DFT results

[PBEsol] iron nickel boride FeNi3B2 (space group Fmm2) (remark: not the ground state): a-axis length = 4.169 Å, lattice constant b = 7.030 Å, cell parameter along the c axis = 6.993 Å, ρ = 8.218 g/cc, mean nearest-neighbour distance = 2.107 Å, distance from boron to the closest atom in its first coordination shell = 2.084 Å
[PBEsol] HfTi3O8 (space group C2/m), -3% uniaxial strain along [010]: a-axis length = 9.359 Å, lattice constant b = 5.847 Å, cell parameter along the c axis = 4.703 Å, ρ = 5.808 g/cc, mean nearest-neighbour distance = 1.938 Å, distance from hafnium to the closest atom in its first coordination shell = 2.036 Å
[PBE+D3(BJ)] Al3B5N4P4 (space group Cm): a-axis length = 12.38 Å, lattice constant b = 2.807 Å, cell parameter along the c axis = 11.13 Å, ρ = 2.799 g/cc, mean nearest-neighbour distance = 1.709 Å, angle between the a and c axes of the conventional cell = 105.0 deg
[PBE] intermetallic Ir11Ni (space group P-6m2): a-axis length = 2.736 Å, cell parameter along the c axis = 26.47 Å, ρ = 21.02 g/cc, mean nearest-neighbour distance = 2.698 Å, distance from iridium to the closest atom in its first coordination shell = 2.596 Å, maximum distance from Ir to its first-shell neighbors = 2.744 Å
[r2SCAN] ordered Sn0.375Si0.125Ge0.5 (space group R3), under biaxial strain of +2% in the (0001) plane: a-axis length = 10.49 Å, cell parameter along the c axis = 6.356 Å, ρ = 5.545 g/cc, mean nearest-neighbour distance = 2.553 Å, distance from silicon to the closest atom in its first coordination shell = 2.383 Å, maximum distance from Si to its first-shell neighbors = 2.601 Å
[r2SCAN] WCS (space group C2/m): a-axis length = 8.329 Å, lattice constant b = 3.094 Å, cell parameter along the c axis = 6.537 Å, ρ = 10.62 g/cc, mean nearest-neighbour distance = 2.070 Å, angle between the a and c axes of the conventional cell = 122.2 deg
[PBEsol] L11 NiCu (space group R-3m), uniaxial strain ε = -1.5% along [0001]: a-axis length = 2.483 Å, cell parameter along the c axis = 12.02 Å, ρ = 9.492 g/cc, mean nearest-neighbour distance = 2.463 Å, distance from nickel to the closest atom in its first coordination shell = 2.463 Å, maximum distance from Ni to its first-shell neighbors = 2.483 Å
[PBE+D3(BJ)] lead tin oxide PbSnO2 (space group P4mm), uniaxial strain ε = -2% along [001]: a-axis length = 3.929 Å, cell parameter along the c axis = 4.761 Å, ρ = 8.088 g/cc, mean nearest-neighbour distance = 2.256 Å, distance from tin to the closest atom in its first coordination shell = 2.220 Å, maximum distance from Sn to its first-shell neighbors = 2.220 Å
[PBEsol] GdGa (space group Cmcm): a-axis length = 4.258 Å, lattice constant b = 10.90 Å, cell parameter along the c axis = 4.085 Å, ρ = 7.951 g/cc, mean nearest-neighbour distance = 2.814 Å, distance from gadolinium to the closest atom in its first coordination shell = 3.046 Å; vs measured: a = 4.339, b = 11.01, c = 4.106 Å (on the paper's own axes)
[PBE] In5PAs2Sb2 (space group R3m), -3% biaxial strain in the (0001) plane: a-axis length = 4.336 Å, cell parameter along the c axis = 55.85 Å, ρ = 5.469 g/cc, mean nearest-neighbour distance = 2.665 Å, distance from arsenic to the closest atom in its first coordination shell = 2.661 Å, maximum distance from As to its first-shell neighbors = 2.666 Å
[PBE] ordered TiPtGe0.5Si0.5 (space group R3m): a-axis length = 4.202 Å, cell parameter along the c axis = 20.61 Å, ρ = 9.276 g/cc, mean nearest-neighbour distance = 2.552 Å, distance from silicon to the closest atom in its first coordination shell = 2.537 Å, maximum distance from Si to its first-shell neighbors = 2.560 Å
[PBE] HgSiNP (space group P3m1), uniaxial strain ε = -1.5% along [11-20]: a-axis length = 3.638 Å, cell parameter along the c axis = 6.206 Å, ρ = 6.453 g/cc, mean nearest-neighbour distance = 1.997 Å, distance from nitrogen to the closest atom in its first coordination shell = 1.676 Å, maximum distance from N to its first-shell neighbors = 1.676 Å